Calculated properties

1. MgPd₃Cu₂ (P-3m1): DFT-PBEsol V/N 14 Å³ per atom
2. Rb2AlF6 (P-3m1): BEEF-vdW V/N 17 Å³ per atom
3. antifluorite dilithium telluride, biaxially strained by -0.5% in the (001) plane: DFT-r2SCAN V/N 23 Å³ per atom [observed: unstrained Li2Te (Fm-3m): volume 22.93 Å³/atom (diffraction)]
4. D019 WCo₃: PET-OMat-S (machine-learned potential) V/N 12 Å³ per atom [observed: volume 11.69 Å³/atom (diffraction)]
5. LaAu₄Pd (F-43m): DFT-r2SCAN V/N 20 Å³ per atom
6. SrSi2-type barium silicide, uniaxial strain ∥ [001]: +1.5%: vdW-DF3-opt2 V/N 25 Å³ per atom [observed: unstrained BaSi2 (P-3m1): volume 25.20 Å³/atom (diffraction)]
7. Na2TlPSe4 (I-42m), at 2 GPa: HSE12s V/N 26 Å³ per atom
8. SrLaS₂F (P4/nmm): DFT-HSE06 V/N 24 Å³ per atom
9. TlTaF₆ (R-3m): DFT-r2SCAN V/N 17 Å³ per atom
10. Ga5AlP2As4 (R3): GFN1-xTB (tight binding) V/N 23 Å³ per atom
11. CuFeI₄ (I-4): DFT-r2SCAN (remark: not the ground state) V/N 37 Å³ per atom
12. MgZnSe₂ (R3m), at 1.5 GPa: PET-OMat-S (machine-learned potential) V/N 25 Å³ per atom